DFT results

We ran DFT (r2SCAN) on MoNF in Pc and found that its largest atomic magnetic moment is 0.72 μB, its magnetic polarization J is 0.00 T and its energetic preference for ferromagnetism over the lowest-lying alternative ordering is -29 meV per magnetic atom. We ran DFT (r2SCAN) on Ti3MnNi12H4 in P4/mmm (remark: the magnetic order is undecided) and found that its largest atomic magnetic moment is 3.11 μB, its magnetic polarization J is 0.32 T, its magnitude of the spin polarisation of the Fermi-level density of states is 44 % and its energetic preference for ferromagnetism over the lowest-lying alternative ordering is 4 meV per magnetic atom. When Fe2NiSi in F-43m is calculated with DFT (r2SCAN), the largest atomic magnetic moment is 2.90 μB, the magnetic polarization J is 1.42 T and the magnitude of the spin polarisation of the Fermi-level density of states is 20 %. As measured, it has a saturation moment per atom of 1.025 μB (inverse Heusler, Hg2CuTi type, SQUID magnetometry). We ran r²SCAN+U on copper palladium oxide (CuPdO₂) in I4₁/amd and found that its largest atomic magnetic moment is 0.63 μB, its magnetic polarization J is 0.00 T and its energetic preference for ferromagnetism over the lowest-lying alternative ordering is -25.7 meV per magnetic atom. We ran DFT (r2SCAN) on NbKO₂F in P4/mmm and found that its largest atomic magnetic moment is 0.47 μB, its magnetic polarization J is 0.00 T, its magnitude of the spin polarisation of the Fermi-level density of states is 0.00 % and its energetic preference for ferromagnetism over the lowest-lying alternative ordering is -28 meV per magnetic atom. We ran r²SCAN+U on samarium molybdenum oxide (Sm₇Mo₇O₃₀) in R-3 (remark: 4f moments left out; the magnetic order is undecided) and found that its largest atomic magnetic moment is 1.67 μB, its magnetic polarization J is 0.06 T and its energetic preference for ferromagnetism over the lowest-lying alternative ordering is 0.0 meV per magnetic atom. When zirconium telluride (Zr₃Te₄) in R3m is calculated with r²SCAN+rVV10, the largest atomic magnetic moment is 0.36 μB, the magnetic polarization J is 0.00 T, the magnitude of the spin polarisation of the Fermi-level density of states is 0.00 % and the energetic preference for ferromagnetism over the lowest-lying alternative ordering is -4 meV per magnetic atom. When tau-boride Co₂₁Ti₂B₆ is calculated with DFT (r2SCAN) (remark: the magnetic order is undecided), the largest atomic magnetic moment is 2.11 μB, the magnetic polarization J is 1.06 T and the magnitude of the spin polarisation of the Fermi-level density of states is 42 %. We ran DFT (r2SCAN) on GdAu3O6 in C2/m (remark: the magnetic order is undecided) and found that its largest atomic magnetic moment is 6.86 μB, its magnetic polarization J is 0.57 T and its energetic preference for ferromagnetism over the lowest-lying alternative ordering is 0.0 meV per magnetic atom. We ran DFT (r2SCAN) on intermetallic GdMnCoCu₃ in Amm2 and found that its largest atomic magnetic moment is 7.24 μB, its magnetic polarization J is 0.37 T, its magnitude of the spin polarisation of the Fermi-level density of states is 43 % and its energetic preference for ferromagnetism over the lowest-lying alternative ordering is -84 meV per magnetic atom. We ran DFT (r2SCAN) on Fe6GeTe4Se4 in C222 and found that its largest atomic magnetic moment is 3.10 μB, its magnetic polarization J is 0.00 T and its energetic preference for ferromagnetism over the lowest-lying alternative ordering is -288 meV per magnetic atom. When rubidium copper magnesium fluoride (Rb₄Cu₃MgF₁₂) in Im-3 is calculated with DFT (r2SCAN), the largest atomic magnetic moment is 0.77 μB, the magnetic polarization J is 0.13 T and the energetic preference for ferromagnetism over the lowest-lying alternative ordering is 3 meV per magnetic atom. When magnesium vanadium oxide (Mg₃VO₄) in Cmmm is calculated with r²SCAN+U, the largest atomic magnetic moment is 2.20 μB, the magnetic polarization J is 0.00 T and the energetic preference for ferromagnetism over the lowest-lying alternative ordering is -139 meV per magnetic atom. We ran DFT (r2SCAN) on Ca3Co2O7 in Cmc21 and found that its largest atomic magnetic moment is 0.87 μB, its magnetic polarization J is 0.00 T and its energetic preference for ferromagnetism over the lowest-lying alternative ordering is -6 meV per magnetic atom. We ran r²SCAN+U on Nb₂Fe₂Pb₃BaO₁₂ in Pmn2₁ and found that its largest atomic magnetic moment is 3.90 μB, its magnetic polarization J is 0.00 T and its energetic preference for ferromagnetism over the lowest-lying alternative ordering is -174 meV per magnetic atom. We ran r²SCAN+U on TaFeCdCaO₆ in R3 and found that its largest atomic magnetic moment is 4.02 μB, its magnetic polarization J is 0.00 T and its energetic preference for ferromagnetism over the lowest-lying alternative ordering is -17 meV per magnetic atom.